Calculated properties

HSE predicts that CdMn₃Se₂Te₂ (space group R3m, #160) (remark: not the ground state) has a volume of 30 A^3/atom.
PET-MAD-S 1.6 (machine-learned potential) predicts that AgHfZr (space group P4/nmm, #129) has a volume of 21 A^3/atom.
HSE predicts that Cd₂HgS₄Sn (space group I4̄2m, #121) has a volume of 28 A^3/atom.
optPBE-vdW gives ZrMoS2Te2 (space group P-6m2) a volume of 24 A^3/atom.
DFT-LDA gives C₁₀H₁₄N₄O₃ (space group P1̄, #2) (at p = 2 GPa) a volume of 8 A^3/atom. Measurements on C10H14N4O3 (P-1) at ambient pressure find a volume of 9.83 Å³/atom (298 K, diffraction).
GGA-PBEsol predicts that Ga₈LaSr (space group C2/m, #12) (under biaxial strain of +1% in the (001) plane) has a volume of 21 A^3/atom.
GGA-PBEsol gives CCuS₂Ta₂ (space group P3m1, #156) a volume of 14 A^3/atom.
PET-OMAD-S+D3(BJ) (machine-learned potential) gives Na₂O (space group Fd3̄m, #227) (under biaxial strain of +2% in the (111) plane) a volume of 41 A^3/atom. In experiments on unstrained Na2O (Fm-3m), the volume is 14.25 Å³/atom (diffraction).
GGA-PBEsol predicts that CrN₄NbZr₂ (space group I4̄m2, #119) (spin-polarized, FM) has a volume of 11 A^3/atom.
r2SCAN+rVV10 gives BLiMgN₂ (space group I4̄m2, #119) a volume of 12 A^3/atom.
GGA-PBEsol gives C₂CaMn₂ (space group Fddd, #70) (without spin polarization) a volume of 11 A^3/atom.
PET-MAD-S 1.6 (machine-learned potential) predicts that Pd₈Zr (space group I4/mmm, #139) (at p = 8 GPa) has a volume of 15 A^3/atom.